According to ωB97M-V/C-PCM//B3LYP-D4 with no outer waters, the aqueous half-reaction [RuO2(OH)(H2O)2]⁺ + H2O + 2 H⁺ + 2 e⁻ ⇌ [Ru(OH)3(H2O)3]⁺ (remark: the same calculation in ωB97M-V/SMD missed its lab check; a closed shell was kept, though an open one is lower) has a standard electrode potential vs SHE of 1.49 V.
According to PBEsol ΔSCF on r2SCAN+rVV10 geometries, a surface Hf atom (bonded to 6 O, and to S of the adsorbate; 3.3 Å below the adsorbate-free surface's top heavy atom) beside intact adsorbed HexSH on amorphous HfO2 with 6.7 OH per nm² (coverage 0.84 per nm²) (remark: its lab check passed, but had no case like this; one small patch, and a learned potential made the glass; its calibration, in a metal, may not carry over; less sure for a transition metal in a compound) has a BE(Hf 4f7/2) relative to E_vac of the surface prior to adsorption (single-line experimental calibration) of 20.35 eV.
At the r2SCAN meta-GGA level, an O atom (bonded to 1 In, 1 Ga and 1 Zn; 3.08 Å from the defect) at an O vacancy holding one H (charge -1; as H on metal; the missing O was bonded to 1 In, 1 Ga and 2 Zn; nearest metals Ga at 1.2 Å, Ga at 1.7 Å, Ga at 2.8 Å, Zn at 3.0 Å and In at 3.3 Å) in InGaZnO4 quenched into the amorphous state at 3 K ps⁻¹ (remark: not checked against measurements; a learned potential made the glass; it may ionize in a larger cell; metals trap two of the electrons, and in HSE06 such forms are almost never as stable as charge +1; without the cell's charged background, about 0.2 eV higher per unit of positive charge; with the core hole its sign may differ) shows a ΔEB(O 1s, initial state) with respect to the pristine-film O average of -0.47 eV and a defect-induced initial-state shift in the O 1s binding energy of the same atom of -0.23 eV.
At the HSE06 ΔSCF on r2SCAN+rVV10 geometries level, a C atom (in C9H24HfN3; bonded to 2 H, N and C; one of 3 alike) of the adsorbed product of the step O-H* + Hf(NEtMe)4 → O-Hf(NEtMe)3* + HNEtMe on hydroxylated α-Al2O3(0001) (15.3 bridging OH/nm²) (0.73 nm⁻² coverage) (remark: not checked against measurements; the product may have lower forms) shows a carbon 1s core-electron binding energy shift (ΔCEBE) from C bonded to 2 H, N and C in gaseous tetrakis(ethylmethylamino)hafnium of -1.59 eV.
At the harmonic transition-state theory on RPBE//rev-vdW-DF2 level, the reaction Ru(EtCp)(dmpd)* → Ru(CH3C(CH)CHC(CH2)CH3)(EtCp)* + H* on Ru(0001) precovered with 7.5 O per nm² (1.59 nm² cell, dmpd: 2,4-dimethylpentadienyl) (remark: may be too fast, as any rise to the separated fragments isn't counted; the reactant is unbound in this method, so this means little) shows a log10 k_fwd (s⁻¹) at 200 °C of -0.9, a log10 k_fwd (s⁻¹) at 300 °C of 1.5 and a log10 k_fwd (s⁻¹) at 400 °C of 3.3.
Measurements on CaP2Ru2 (I4/mmm) find a = 4.046, c = 9.771 Å (X-ray diffraction). At the r2SCAN meta-GGA level, CaP2Ru2 (I4/mmm) shows a unit-cell parameter a of 4.045 angstrom and a unit cell dimension c of 9.860 angstrom.
According to r2SCAN+rVV10, the band of the symmetric Sn-H stretch of SnH3 bonded to Ge (one mode per cell) at the reacting site after the step SnH4(g) → SnH3* + H* (at the two atoms of one dimer (bare Ge and bare Ge)) on Si(001)-2×1 with adsorbed H on all spectator sites (A_cell = 2.4 nm²) (remark: not checked against measurements; this method's intensities are noisy on Si and Ge, and weak ones by twofold or more; the product may have lower forms) has an IR intensity per cell with the field normal to the surface of 49 km/mol.
At the RPBE//rev-vdW-DF2 level, cyclo[CH(CH3)CH2CH2CH2CH2](ads) on Al3Sc(111), Al/Sc-terminated (remark: the same calculation in rev-vdW-DF2 missed its lab check) shows an energy of adsorption (negative = exothermic) of 0.20 eV and a formation energy relative to CH4(g) and H2(g) of 5.05 eV.